Computed values

We ran GGA-PBE on Mn5O5(OH)3Br2 (space group Pm) and found that its formation energy is -1.32 eV per atom.
When Ni9O10 (space group P-1) is calculated with r2SCAN+U, the formation energy is -1.13 eV per atom.
When LuHTe (space group P-6m2) is calculated with GGA-PBE, the formation energy is -1.02 eV per atom.
We ran r²SCAN on SmFe2Co3 (space group P6/mmm) and found that its formation energy is -0.11 eV per atom.
We ran r²SCAN on Ni2PdSe3 (space group P6_3/mcm) and found that its formation energy is -0.30 eV per atom.
We ran GGA-PBEsol on RhIrO4 (space group P-42_1m) and found that its formation energy is -0.91 eV per atom.
We ran r²SCAN on Ag3SCl (space group Pm-3m) and found that its formation energy is -0.25 eV per atom.
We ran HSE on Na2CdSe2 (space group C2/c) and found that its formation energy is -1.00 eV per atom.
When TlYbF3 (space group Pm-3m) is calculated with HSE, the formation energy is -2.99 eV per atom.
We ran HSEsol on ordered Mg0.5Zn0.5Te (space group R3m) and found that its formation energy is -0.78 eV per atom.
We ran r²SCAN on NaGaH3 (space group P2_1/c) and found that its formation energy is -0.19 eV per atom.
We ran r²SCAN on USc2Zr2Pt5 (space group Cmcm) and found that its formation energy is -1.15 eV per atom.
When Ba3Al2Si3 (space group P-62c) is calculated with r²SCAN, the formation energy is -0.37 eV per atom.
We ran GGA-PBE on TiS2 (titanium disulfide) (space group Pnnm) and found that its formation energy is -1.19 eV per atom. When TiS2 (P-3m1) is measured, the formation enthalpy is -407 kJ/mol (powder, thermochemical tables of Kubaschewski et al.).
We ran r²SCAN on Mn3IrH (space group P6_3/mmc) and found that its formation energy is -0.27 eV per atom.
We ran r²SCAN on GdCu2O4 (space group C2/c) and found that its formation energy is -1.86 eV per atom.